Calculated properties

According to PET-OMAD-S (machine-learned potential), HfSnO4 [P-4m2] has a cell volume per atom of 11.2 Å³ per atom.

At the CHGNet 0.3.0 (machine-learned potential) level, ordered MoSi0.5Ge1.5 [Pm] shows a cell volume per atom of 15.6 Å³ per atom.

At the AM05 level, SiZrCN [P4/mmm] shows a cell volume per atom of 11.0 Å³ per atom.

According to GGA-PBE, AuSe2 [Pnnm] has a cell volume per atom of 27.2 Å³ per atom.

In the lab, unstrained Ca2Ta2O7 (Fd-3m) shows a volume of 12.67 Å³/atom (diffraction). According to CHGNet 0.3.0 (machine-learned potential), cubic pyrochlore Ca2Ta2O7 (-0.75% biaxial strain in the (111) plane) has a cell volume per atom of 13.2 Å³ per atom.

According to GGA-PBE, InGaS2 [I222] has a cell volume per atom of 24.0 Å³ per atom.

According to PET-MAD-S 1.6+D3(BJ) (machine-learned potential), MgBrI [P3m1] (+1.6% uniaxial strain along [11-20]) has a cell volume per atom of 30.3 Å³ per atom.

In experiments on LaAlO3 (Pm-3m), the volume is 11.08 Å³/atom (diffraction). At the GGA-PBE level, LaAlO3 [Imma] shows a cell volume per atom of 11.1 Å³ per atom.

At the GGA-PBE level, Sn5STe4 [I4/mmm] (+1.5% uniaxial strain along [001]) shows a cell volume per atom of 31.8 Å³ per atom.

At the PET-OMAD-S (machine-learned potential) level, Sc5Nb [Pmm2] shows a cell volume per atom of 21.8 Å³ per atom.

According to PET-OMAD-S+D3(BJ) (machine-learned potential), ordered In0.75Ga0.25Te [Cm] has a cell volume per atom of 31.5 Å³ per atom.

According to SevenNet-0 (machine-learned potential), EuNb2O6 [P4/mmm] (+1% uniaxial strain along [001]) has a cell volume per atom of 14.3 Å³ per atom.

At the r²SCAN level, Hg2SSe [P3m1] shows a cell volume per atom of 27.9 Å³ per atom.

According to GFN1-xTB (tight binding), In2GaAlN4 [P3m1] (+1.6% biaxial strain in the (0001) plane) has a cell volume per atom of 15.2 Å³ per atom.

According to DFT-LDA, CoAg2Al [P3m1] (at 5 GPa) has a cell volume per atom of 13.8 Å³ per atom.

At the PET-OMat-S (machine-learned potential) level, ScPb2TaS6 [Fm-3m] shows a cell volume per atom of 23.6 Å³ per atom.

At the GGA-PBEsol level, MgNiTi2O6 [R3] (+1% biaxial strain in the (0001) plane) shows a cell volume per atom of 10.1 Å³ per atom.

According to PBE+U, Rb3Mg2FeF9 [P63/mmc] has a cell volume per atom of 15.1 Å³ per atom.

At the SevenNet-0+D3(BJ) (machine-learned potential) level, MgCdZn2O4 [P3m1] (+0.75% uniaxial strain along [11-20]) shows a cell volume per atom of 13.2 Å³ per atom.

In the lab, unstrained LiAg (Pm-3m) shows a volume of 15.90 Å³/atom (diffraction). At the PET-OMat-S (machine-learned potential) level, CsCl-type LiAg [Pm-3m] (+2% uniaxial strain along [110]) shows a cell volume per atom of 16.2 Å³ per atom.

According to r²SCAN, Ba10InAl10Sb [Pmm2] has a cell volume per atom of 32.6 Å³ per atom.

According to GGA-PBE, ZnPt2In3 [R3m] has a cell volume per atom of 21.5 Å³ per atom.

At the GGA-PBE level, CuAu-I ordered In0.5Ga0.5As shows a cell volume per atom of 26.6 Å³ per atom.

At the GGA-PBE level, TaW [Cmmm] shows a cell volume per atom of 17.0 Å³ per atom.

According to GFN1-xTB (tight binding), W3SnSSe7 [P3m1] (-2.4% biaxial strain in the (0001) plane) (remark: doubtful: it relaxed to a cell whose proportions differ from the given one's by over 8%) has a cell volume per atom of 18.6 Å³ per atom.

At the rev-vdW-DF2 level, HfSnS3Se [P3m1] shows a cell volume per atom of 23.2 Å³ per atom.

When HfN (Fm-3m) at ambient pressure is measured, the volume is 11.53 Å³/atom (diffraction). At the LAK level, HfN [P63/mmc] (at 10 GPa) shows a cell volume per atom of 11.4 Å³ per atom.

According to PET-OMat-S (machine-learned potential), PtMg2 [Fm-3m] has a cell volume per atom of 20.7 Å³ per atom.

In experiments on NaInW2O8 (P2/c), the volume is 12.27 Å³/atom (diffraction). At the MACE-MPA-0 (machine-learned potential) level, NaInW2O8 [P2] shows a cell volume per atom of 12.8 Å³ per atom.

According to PET-OMat-S (machine-learned potential), Tl3PBr6 [Fm-3m] (at 1 GPa) has a cell volume per atom of 34.4 Å³ per atom.

According to GGA-PBE, ThCr2Si2-type BaCo2As2 [I4/mmm] (no spin) has a cell volume per atom of 19.6 Å³ per atom.

According to GGA-PBEsol, CaGa2 [P6/mmm] has a cell volume per atom of 21.5 Å³ per atom.